Computed values

TlAuTe2 (P4/mbm) was studied in r2SCAN+rVV10, where its shear modulus equals 10 GPa and its Young's modulus equals 27 GPa.
Within r²SCAN, cubic Fe₃Sn (Pm3̄m) is found to have a shear modulus of 66 GPa and a Young's modulus of 171 GPa.
Sr2ScGaO5 (Ima2) was studied in r²SCAN, where its shear modulus equals 63 GPa and its Young's modulus equals 162 GPa.
titanite-type CaSi2O5 (C2/c) was studied in PBE, where its shear modulus equals 76.3 GPa and its Young's modulus equals 198 GPa.
V4GeBC2 (P-6m2) was studied in r²SCAN, where its shear modulus equals 158 GPa and its Young's modulus equals 388 GPa.
orthorhombic LiUO₃ (Cmcm) was studied in r²SCAN, where its shear modulus equals 64 GPa and its Young's modulus equals 171 GPa.
Within PBE, Mn3N2 (I4/mmm) is found to have a shear modulus of 104 GPa and a Young's modulus of 233 GPa.
orthorhombic Fe₂O₃ (Pbca) was studied in r2SCAN+U, where its shear modulus equals 93 GPa and its Young's modulus equals 244 GPa. When Fe2O3 (R-3c) is measured, the Young's modulus is 228 GPa (298 K). When Fe2O3 (trigonal, R-3c) is measured, the shear modulus is 93 GPa (polycrystal, 293 K, isotropic average from single-crystal data).
tetragonal BaSrRh₄As₄ (P4/mmm) was studied in r²SCAN, where its shear modulus equals 37 GPa and its Young's modulus equals 96 GPa.
Within PBE, rhombohedral KNaBr₂ (R3̄m) is found to have a shear modulus of 8.7 GPa and a Young's modulus of 22 GPa.
Within r2SCAN+rVV10, Cs3Au3Sb2 (R-3m) is found to have a shear modulus of 8 GPa and a Young's modulus of 20 GPa.
Within r²SCAN, LaAu3 (Cmcm) is found to have a shear modulus of 20 GPa and a Young's modulus of 56 GPa.
Within r²SCAN, cubic TlIrCl₆ (F4̄3m) is found to have a shear modulus of 4 GPa and a Young's modulus of 12 GPa.
Within PBE, orthorhombic TmCoNi₃B₄ (Pmn2₁) is found to have a shear modulus of 82 GPa and a Young's modulus of 220 GPa.
Within PBE, A15 Ta3Au (Pm-3n) is found to have a shear modulus of 63 GPa and a Young's modulus of 170 GPa.
cubic Rh₂MnIn (Fm3̄m) was studied in r²SCAN, where its shear modulus equals 82 GPa and its Young's modulus equals 212 GPa.